Simulation summary

1. Sc5InN6 [P2/m], +2% uniaxial strain along [010]: MACE-MPA-0 (machine-learned potential) volume 11.8 Å³ per atom
2. monoclinic NbTi<sub>3</sub>O<sub>8</sub> [P2/m], -1% equibiaxial strain in (010): r2SCAN volume 10.7 Å³ per atom
3. hexagonal Y<sub>2</sub>TlP<sub>3</sub> [P-6m2]: PET-MAD-S 1.6 (machine-learned potential) volume 23.6 Å³ per atom
4. monoclinic ordered CdS<sub>0.75</sub>Se<sub>0.25</sub> [Pm]: PBEsol volume 25.4 Å³ per atom
5. NaC [I41/acd]: MACE-MPA-0 (machine-learned potential) volume 18.0 Å³ per atom [experiment: volume = 18.12 Å³/atom (diffraction)]
6. Si2GeO6 [C2]: PBE volume 13.6 Å³ per atom
7. hexagonal LiBiO<sub>2</sub> [P-6m2]: SevenNet-0+D3(BJ) (machine-learned potential) volume 15.5 Å³ per atom [experiment: LiBiO2 (Ibam): volume = 14.51 Å³/atom (diffraction)]
8. BiTe [P-3m1], +1.6% biaxial strain in the (0001) plane: GFN1-xTB (tight binding) volume 31.2 Å³ per atom [experiment: unstrained BiTe (P-3m1): volume = 33.94 Å³/atom (diffraction)]
9. cubic LiPtGa<sub>2</sub> [Fm-3m]: MACE-MPA-0 (machine-learned potential) volume 14.6 Å³ per atom [experiment: volume = 13.87 Å³/atom (diffraction)]
10. Pb3SnSe2Te2 [Pmmm]: r2SCAN volume 31.8 Å³ per atom
11. hexagonal Be<sub>2</sub>LuN<sub>2</sub>Cl [P-6m2]: PET-OMAD-S+D3(BJ) (machine-learned potential) volume 10.7 Å³ per atom
12. Sn4Se5S3 [P3m1]: PBE+D3(BJ) volume 24.3 Å³ per atom